DFT results

diffusion Monte Carlo on cohesion (with LDA's fixed nodes) run on NaCaCl₃ (R3̄) finished: DMC cohesive energy = 3.90 eV/atom
r2SCAN meta-GGA run on Ca3Ru2O7 (Cmc21), (100) surface finished: vacuum work function = 2.58 eV
r2SCAN meta-GGA run on half-Heusler TiPtSn (F4̄3m), (100)-oriented surface finished: surface energy γ = 1.95 J m-2
r2SCAN+U+rVV10 run on Tutton salt Rb₂Zn(SO₄)₂·6H₂O finished: ΔE_f = -1.45 eV/atom
r2SCAN meta-GGA run on lithium manganese(III,IV) oxide (I4₁/amd), (110)-oriented surface finished: vacuum work function = 4.59 eV; vs experiment: LiMn2O4 (spinel, Fd-3m): work function = 6.2 eV
HSE06 hybrid DFT run on Sr₂AuSb (Fm3̄m) finished: calculated band-gap energy = 0.85 eV
r2SCAN meta-GGA run on corundum-type Mg₄Nb₂O₉ finished: volume per atom = 10.7 Å3/atom; vs experiment: volume = 10.79 Å³/atom (diffraction)
r2SCAN+rVV10 run on CoC2PO4NH6 (P-1) finished: ΔE_f = -0.95 eV/atom
PBEsol+DMFT at 600 K with a fixed double counting, paramagnetic run on L10 MnGa (P4/mmm) finished: paramagnetic DMFT band gap = 0.0 eV, largest equal-time local moment along one axis in DMFT = 3.22 Bohr magnetons, long-time μ_loc (DMFT) = 2.91 Bohr magnetons
r2SCAN meta-GGA run on Ta₂Ga (I4/mcm) finished: critical tensile strain ε_c at peak stress = 20 %, c-axis ideal tensile strength σ_ideal = 24.2 GPa
r2SCAN meta-GGA run on Ba₃Ru₂O₉ (R3̄c) finished: maximum atomic magnetic moment μ_max = 0.94 Bohr magnetons, magnetization = 0.23 T, spin polarization ratio at the Fermi energy (absolute value) = 100 %, FM stabilisation energy against the most favourable competing order = 9 meV per magnetic atom
r2SCAN meta-GGA run on Cu2InAlS4 (I-4), (110) surface finished: surface energy γ = 0.58 J m-2
r2SCAN meta-GGA run on YMn2Ge2 (I4/mmm) finished: magnetization = 0.00 T, spin polarization ratio at the Fermi energy (absolute value) = 0.00 %
r2SCAN+U run on MnSnO₄ (Cmmm) finished: bulk elastic modulus = 221 GPa
r2SCAN meta-GGA run on MnCo₆Al₅ (Cmmm), (112)-oriented surface finished: surface energy γ = 2.61 J m-2
r2SCAN meta-GGA run on Ca₂Ru₂O₇ (Fd3̄m), (111)-oriented surface (remark: may be polar) finished: surface energy γ = 1.21 J m-2
r2SCAN meta-GGA run on Ti₃ZnO (Cmcm), (130)-oriented surface finished: vacuum work function = 3.86 eV
HSE06 hybrid DFT run on Ag₂MoTe₄O₁₂ (C2/c) finished: calculated smallest valence-to-conduction band separation at the same k-point = 3.37 eV, bandgap calculated with spin–orbit coupling (SOC) = 3.31 eV
r2SCAN meta-GGA run on Ca₂TeO₅ (C2/c), (100)-oriented surface finished: surface energy γ = 0.96 J m-2
r2SCAN meta-GGA run on Na₂ZrGe₂O₇ (P1̄), (001)-oriented surface finished: surface energy γ = 0.99 J m-2
r2SCAN meta-GGA run on Sr4Ru2O9 (P321) finished: modulus of rigidity (G) = 48 GPa, Young's modulus (Y) = 123 GPa
r2SCAN+rVV10 run on Hf₂ZrN₄ (Cmcm), (130)-oriented surface finished: surface energy γ = 2.04 J m-2
DFT (PBEsol) run on Sc₃AlO₆ (R3̄) finished: volume per atom = 10.9 Å3/atom
r2SCAN meta-GGA run on NbAu (Pmmn) finished: total magnetic moment per atom = 0.00 μB/atom